{"formula": "zinc-blende GaSb", "case": "+0.75% uniaxial strain along [110]", "xc": "PBE", "volume [Å³/atom]": 30.1}
{"formula": "InAuSb2", "sg": "P3m1", "xc": "LAK", "volume [Å³/atom]": 34.2}
{"formula": "Ag1 Cu3 Ni2 Sn2", "sg": "Amm2", "case": "-3% biaxial strain in the (010) plane", "xc": "PET-MAD-S 1.6 (machine-learned potential)", "volume [Å³/atom]": 14.2}
{"formula": "Sn2GeSi", "sg": "Pmm2", "xc": "PBEsol", "volume [Å³/atom]": 27.6}
{"formula": "B2 TiAl", "xc": "LDA", "volume [Å³/atom]": 15.3}
{"formula": "C1 Ti2", "sg": "Fd-3m", "case": "-1% biaxial strain in the (001) plane", "xc": "PBE", "volume [Å³/atom]": 13.3}
{"formula": "B6 Th1", "sg": "Pm-3m", "xc": "PBEsol", "volume [Å³/atom]": 9.7, "experiment": "volume = 9.80 Å³/atom (diffraction)"}
{"formula": "ordered In0.5Al0.5Bi", "sg": "R-3m", "xc": "PBE", "volume [Å³/atom]": 29.2}
{"formula": "Bi3 K4", "sg": "Cmcm", "xc": "PBEsol", "volume [Å³/atom]": 41.8}
{"formula": "ordered MgSe0.4Te0.6", "sg": "R-3m", "xc": "PET-MAD-S 1.6 (machine-learned potential)", "volume [Å³/atom]": 23.9}
{"formula": "Ge1 Hf1 Si1 W1", "sg": "Pmmm", "xc": "PBE", "volume [Å³/atom]": 16.6}
{"formula": "LaLuO3", "sg": "P3m1", "xc": "PBE+D3(BJ)", "volume [Å³/atom]": 14.3}